Simulation summary

Crystal & Space group & System & Theory & Remark & Result & measured \\
\hline
chalcopyrite BeGeN₂ & - & - & r²SCAN & - & K0 209 GPa & - \\
Cu₃Mo₂O₈(OH)₂ & P-1 & - & r2SCAN+U & - & shear modulus 27 GPa; Young's modulus of elasticity 66 GPa & - \\
ScHBr₂ & P6₃/mmc & - & HSE06+D3 & - & atomic volume 18.4 Å³ per atom & - \\
MgBeS₂ & I-42d & - & r2SCAN+rVV10 & - & heat of formation -1.39 eV/atom & - \\
β-Mg₂Si & - & - & HSE & - & computed minimum direct band gap 2.54 eV & smallest direct gap = 2.17 eV \\
LaCuSi & P6₃/mmc & wavelength: 633, thickness: 10 & GGA-PBEsol & - & minimum ħω_p over polarizations 1.48 eV; middle principal plasma frequency normalised by the highest 1; spectral reflectance at 633 nm 43 %; LSPR quality factor −ε′/ε″ (λ = 633 nm) 0.00; lightness L* 71; CIE a* 2 & - \\
Ca₂GeVO₆ & P2₁/c & element: Ge & harmonic phonons in HSE06 (with PBEsol+U's Born charges) & - & 1D u_rms (Ge, 0 K, HSE06) 0.0327 Å; 1D u_rms (Ge, 298 K, HSE06) 0.054 Å & - \\
GaGeS & R-3m & - & vdW-DF3-opt2 & - & atomic volume 22.5 Å³ per atom & - \\
ZnAl₅O₈ & F-43m & - & r2SCAN, from the optical spectrum & - & Drude plasma frequency 3.05 eV & - \\
Rb₂LaNb₂O₇ & Cmcm & - & r²SCAN & - & heat of formation -2.92 eV/atom & - \\
LiSb₄Te₇ & Cm & non-spin-polarized & r2SCAN+rVV10 & - & atomic volume 30.9 Å³ per atom & - \\
Cs₅K₄Au & I4/mmm & - & r²SCAN & the magnetic order is undecided & maximum local magnetic moment 0.03 Bohr magnetons; magnetization 0.00 T; magnitude of the spin polarization at the Fermi level 20 % & - \\
Mg₂Ni₂Sn & Immm & (112) facet, non-spin-polarized & r2SCAN+rVV10 & perhaps lowered by a distortion & E_surf 1.20 J/m2 & - \\
calcite-type GaBO₃ & - & carriers: electrons & a model fitted to full electron-phonon transport (PBEsol, on bands fitted to HSE06's) & - & maximum n-type power factor (direction-averaged, from a model fitted to full matrix elements) 3.5 μW/(cm K²) & - \\
CuV2O6 & P-1 & - & HSE06, on the structure from r2SCAN+U, of the electrons alone, at long wavelengths & - & index of refraction 2.125; birefringence 0.152 & - \\
CuMg2InS4 & I-42m & - & r2SCAN+rVV10 & - & highest principal lattice thermal conductivity (LTC) at 300 K from an r2SCAN phonon BTE calculation 9.35 W m⁻¹ K⁻¹ & - \\
BaTa₂O₆ & P-31m & - & r²SCAN & - & heat of formation -3.27 eV/atom & - \\
Tl₂S & P31m & - & vdW-DF-cx & - & heat of formation -0.33 eV/atom & Tl2S (anti-CdI2 type): formation enthalpy = -97 kJ/mol, or -0.335 eV/atom \\
LiSrTl₄ & Cmcm & (150) facet & r²SCAN & - & vacuum work function 3.39 eV & - \\
LaAgZnAs₂ & P3m1 & - & TASK & - & TASK-calculated energy separation between the lowest direct gap and the fundamental gap 0.00 eV & - \\
orthorhombic HoPdAl & - & - & r²SCAN & - & heat of formation -0.94 eV/atom & - \\
La4Mg & I4/m & spin-orbit: if heavy & anisotropic Eliashberg theory in r2SCAN & - & anisotropic Eliashberg Tc (r2SCAN, with any spin-orbit correction) 8.3 K & - \\
TlSe-type TlInTe₂ & - & - & DD-RSH-CAM with spin-orbit coupling & - & computed band gap Eg 0.84 eV & band gap = 0.86 eV (indirect) \\
Sc₃GaO & Pm-3m & - & r²SCAN & - & K0 113 GPa & - \\
LiNiCoF₆ & P4₂nm & - & HSE & - & phonon mean free path at 50% cumulative lattice thermal conductivity at 300 K (BTE, HSE06) 16.6 nm; four-phonon scattering fraction for heat-carrying phonons at 300 K (BTE, HSE06) 7.9 % & - \\
Hf2ZrGaN & Cmcm & (011) surface & r²SCAN & - & vacuum work function 3.71 eV & - \\
Ba3Lu4O9 & R3 & - & an optimally tuned hybrid with spin-orbit coupling & - & computed band gap Eg 5.71 eV & band gap = 5.64 eV (powder, diffuse reflectance) \\
SiTeS & Pbcm & temperature: 300 & r2SCAN+rVV10 & - & c-axis lattice thermal conductivity at 300 K from the Boltzmann transport equation with r2SCAN 7.72 W m⁻¹ K⁻¹ & - \\
Rb2Mn3O4 & C2/c & (221) surface & r²SCAN & - & E_surf 0.47 J/m2 & - \\
Nb₂ReB₂ & P4/mbm & - & the Boltzmann equation for a metal (on r2SCAN's electron-phonon coupling, with PBEsol's spin-orbit correction) & - & r2SCAN electron mean free path at 300 K, including any spin-orbit correction 7.2 nm; phonon-limited electrical resistivity at 300 K (r2SCAN, including any spin-orbit correction) 22.25 μΩ cm; ρ(300 K) for 8 nm × 8 nm wire (r2SCAN, SOC-corrected where applicable) 36.2 μΩ cm; electron mean free time in the Drude model at 300 K 12.16 fs; ratio of worst-direction to best-direction resistivity in r2SCAN, after any SOC correction 1.14; lowest principal value of ρe-ph at 300 K from r2SCAN with any correction for spin-orbit interaction 20.38 μΩ cm & - \\
Ca₈N₅ & C2/m & (110) facet & r²SCAN & - & E_surf 0.69 J/m2 & - \\
geikielite (MgTiO3) & R-3 & - & r²SCAN & - & heat of formation -3.24 eV/atom & formation enthalpy = -1570 kJ/mol (298 K, Kubaschewski's thermochemical tables) \\